Computed values

## cubic cadmium(II) selenide (space group F-43m)
rev-vdW-DF2 results
bulk modulus: 48 GPa
measured: CdSe (wurtzite, P63mc): bulk modulus 53 GPa

## NiAgAl3 (space group Cm)
PET-OMat-S (machine-learned potential) results
bulk modulus: 98 GPa

## ZrTa2Si2 (space group P4/mbm)
MACE-MPA-0 (machine-learned potential) results
bulk modulus: 163 GPa

## CZGS (Cu2ZnGeS4) (space group P-42m)
PET-OMAD-S (machine-learned potential) results
bulk modulus: 82 GPa

## Ga5AlSb3As3 (space group P3m1)
PET-OMAD-S (machine-learned potential) results
bulk modulus: 54 GPa

## WCoNiCu (space group Pmmm)
SevenNet-0 (machine-learned potential) results
remark: doubtful: it relaxed to a cell whose proportions differ from the given one's by over 8%
bulk modulus: 244 GPa

## KBiHf2O6 (space group R3)
MACE-MPA-0 (machine-learned potential) results
bulk modulus: 99 GPa

## Ba2Li2HfS5 (space group C2/m)
PET-MAD-S 1.6 (machine-learned potential) results
bulk modulus: 46 GPa

## carborundum (SiC) (space group P3m1)
GFN1-xTB (tight binding) results
bulk modulus: 201 GPa
measured: SiC (β (cubic), F-43m): bulk modulus 224 GPa

## In2Al3AsBi4 (space group R3m)
DFT-PBEsol results
bulk modulus: 43 GPa

## GaAl3P3As (space group R3m), on the lattice of GaAl3P3Sb
DFT-PBEsol results
bulk modulus: 62 GPa

## Hf3Co4Ga (space group P4/mmm)
PET-OMat-S (machine-learned potential) results
bulk modulus: 146 GPa

## Sc2PtCu2 (space group I4/mmm)
DFT-r2SCAN results
bulk modulus: 127 GPa

## Co2PtCu4 (space group Imm2)
SevenNet-l3i5 (machine-learned potential) results
bulk modulus: 195 GPa

## Co4Ga3Sn (space group R-3m)
DFT-r2SCAN results
bulk modulus: 170 GPa

## YCuSi (space group P63/mmc)
PET-OMat-S (machine-learned potential) results
bulk modulus: 95 GPa